First-principles data

Crystal & Space group & Case & lab value & Theory & Remark & Result \\
\hline
Bi$_5$TiSr$_3$ & P6$_3$/mcm, hexagonal & - & - & r²SCAN+rVV10 & the magnetic order is undecided & maximum on-site magnetic moment 0.28 μB; magnetisation μ$_{0M}$ 0.00 T; magnitude of the spin polarisation of the Fermi-level density of states 0.0 %; energy of the lowest non-ferromagnetic order relative to the ferromagnetic state -1 meV per magnetic atom \\
LaCoSi3 & I4mm & - & - & r²SCAN & - & bulk resistivity at room temperature 27.9 μΩ-cm \\
Tl2NiSe2 & Pbam & - & - & r²SCAN+rVV10 & - & volumetric mass density 8.70 g/cm3; energy relative to the most stable decomposition products 7 meV atom⁻¹; cohesive energy 3.40 eV/atom \\
Fe$_3$Si & Pm$\bar{3}$m, cubic & - & Fe3Si (Fm-3m): formation enthalpy -93.8 kJ/mol (298 K) & r²SCAN & - & E$_f$ -0.20 eV/atom \\
Pd$_2$ThLaSi$_6$ & P4mm, tetragonal & - & - & r²SCAN & - & E$_f$ -0.68 eV/atom \\
RbVMoO6 & Cc & - & - & r²SCAN, of the electrons alone, at long wavelengths & - & RI 2.215; linear birefringence 0.152 \\
LiI & P63mc & - & LiI (Fm-3m): highest zone-centre phonon 144 cm⁻¹ (film, far-infrared transmission) & r²SCAN+rVV10 & without LO-TO splitting & highest Γ-point phonon frequency 313 cm^-1 \\
Rh$_4$YSi$_2$ & P4$_2$/mnm, tetragonal & - & - & r²SCAN+rVV10 & - & ω$_p$,max 5.66 eV; maximum-to-median ratio of the three principal plasma frequencies 2.4 \\
Y5S7 & C2/m & - & - & r²SCAN & - & atomic volume 22.9 Å^3/atom \\
MoSe$_2$S$_2$ & R$\bar{3}$, rhombohedral & - & - & r²SCAN & - & atomic volume 26.3 Å^3/atom \\
Al$_2$MgP$_2$ & P6$_3$/mmc, hexagonal & - & - & HSE06 & - & calculated lowest direct bandgap 2.20 eV \\
LiInBr4 & I-4 & - & - & r²SCAN+rVV10, for one domain at 0 K & - & abs(d$_{33}$) 0.0 pC/N \\
CaB$_6$N$_6$Cl$_2$ & P3, trigonal & - & - & r²SCAN+rVV10 & - & net magnetic moment μ 0.00 μB/atom \\
Ac2ScAlO6 & Fm-3m & start: r²SCAN & - & GW (G0W0@r²SCAN) & - & calculated energy band gap 5.68 eV \\
CaThCoH5 & I4mm & - & - & r²SCAN & - & maximum on-site magnetic moment 0.81 μB; magnetisation μ$_{0M}$ 0.00 T; energy of the lowest non-ferromagnetic order relative to the ferromagnetic state -61.6 meV per magnetic atom \\
PdSbPo & Pca2$_1$, orthorhombic & - & - & r²SCAN+rVV10 & - & atomic volume 24.9 Å^3/atom \\
NbB & Fm-3m & - & - & r²SCAN & - & E$_f$ -0.69 eV/atom \\
NbW3 & P4/mmm & - & - & PBEsol, Reuss's bound at 300 K & - & bulk modulus in the Reuss approximation at 300 K calculated with the PBEsol functional 280 GPa \\
BeRu$_2$Nb & Fm$\bar{3}$m, cubic & - & - & linear response in PBEsol & - & λ$_{ep}$ 0.39 \\
TaO$_5$P & Pnma, orthorhombic & - & TaO5P (P21/c): volume 14.08 Å³/atom (diffraction) & r²SCAN & - & atomic volume 14.6 Å^3/atom \\
TiNa$_2$Se$_3$ & C2/c, monoclinic & - & - & r²SCAN+rVV10 & - & calculated lowest direct bandgap 1.05 eV \\
BaTlIn2Pb & I-4m2 & - & - & r²SCAN & - & E$_f$ -0.43 eV/atom \\
WNa$_2$O$_4$ & Fd$\bar{3}$m, cubic & temperature: 300 & - & Boltzmann equation in PET-MAD, on a structure that the potential relaxed and DFT didn't & - & MLIP-BTE fraction of phonon thermal conductivity arising from intermode tunneling at 300 K 13 %; proportion of heat-carrying phonon scattering due to 4-phonon interactions at 300 K (Peierls-Boltzmann equation, machine-learning force field) 12 %; phonon mean-free-path at a normalised accumulated thermal conductivity of 0.5 at 300 K (Peierls–Boltzmann equation, ML interatomic potential) 12.6 nm \\
CaB$_2$C$_2$ & Pbcn, orthorhombic & - & - & r²SCAN & - & net magnetic moment μ 0.00 μB/atom \\
PdSiS & Pca2$_1$, orthorhombic & - & - & derived from perturbation theory for the dielectric response (r²SCAN) & - & refractive index for light polarised along the slowest principal axis 4.23; mean Born dynamical charge on Pd -1.60 e \\
ZnNiC$_4$N$_4$ & I$\bar{4}$m2, tetragonal & - & - & r²SCAN & - & net magnetic moment μ 0.00 μB/atom \\
SnS$_2$ & R$\bar{3}$m, rhombohedral & - & - & r²SCAN+rVV10 & - & electron effective mass for density of states calculations 1.82 m_e; lightest principal electron mass 0.40 m_e; electron effective mass in the heaviest direction 1.67 m_e; energy of the next band above the CBM at the same k-point, relative to the CBM 0.05 eV; hole DOS mass 6.23 m_e; lowest hole effective mass in any crystal direction 0.57 m_e \\
NbCsCl$_6$ & R$\bar{3}$, rhombohedral & - & - & r²SCAN+rVV10 & - & atomic volume 28.1 Å^3/atom \\
WTaAs$_4$ & Cm, monoclinic & - & - & r²SCAN, from the optical spectrum & - & plasma frequency of the conduction electrons 3.08 eV \\
BeCsBr$_3$ & P6$_3$/mmc, hexagonal & - & - & HSE06 & - & calculated lowest direct bandgap 5.24 eV \\
Sr$_2$(C$_2$HO$_4$)$_2$(C$_2$O$_4$)·2H$_2$O & P2$_1$/c, monoclinic & - & - & the static χ⁽²⁾, static, by perturbation theory & - & static SHG coefficient d for parallel polarizations in the optimal direction 0.00 pm/V; d$_{powder}$(ω = 0) 0.00 pm/V \\
HfLi$_8$O$_6$ & R$\bar{3}$, rhombohedral & - & - & r²SCAN & - & effective mass of electrons 2.15 m_e \\